| formula | symmetry | case | experiment | method | remark | theoretical energy band gap [eV] |
|---|---|---|---|---|---|---|
| SiO2 | Cc | -4.5% uniaxial strain along [100] | unstrained SiO2 (phase not stated): band gap 9.0 eV (indirect) | HSE06@PBE | - | 7.39 |
| CdSnGe2O7 | #5 | +1% uniaxial strain along [100] | - | HSE06@PBE | - | 3.61 |
| AgAlTe2 | I-42d | +1.5% uniaxial strain along [100] | unstrained AgAlTe2 (chalcopyrite, I-42d): band gap 2.27 eV (direct) | rev-vdW-DF2 | - | 1.22 |
| MnSTe | #187 | - | - | vdW-DF-C09 | - | 0.00 |
| wurtzite CdTe | #186 | +0.5% uniaxial strain along [1-100] | CdTe (P63mc): band gap 1.47 eV (film, UV-Vis absorption) | DFT (PBE) | - | 0.80 |
| LaYO3 | P3m1 | - | - | DFT (PBE) | - | 4.07 |
| CaMgCl4 | C2/m | - | - | r2SCAN+D4 | - | 5.77 |
| Hf3ZrN4 | Imm2 | +2% uniaxial strain along [010], other dimensions held | - | DFT (PBE) | - | 0.00 |
| Ag8SbAs3 | #38 | on the lattice of Cu8SbAs3 | - | DFT (PBE) | - | 0.00 |
| SnSi2Ge3 | #156 | -0.5% biaxial strain in the (0001) plane | - | DFT (r2SCAN) | - | 0.17 |
| Ge4S7Se | R3m | - | - | DFT (PBE) | doubtful: the gap is so narrow that the bands may be crossed or inverted | 0.12 |
| SnGeO4 | #14 | - | - | DFT (r2SCAN) | - | 1.38 |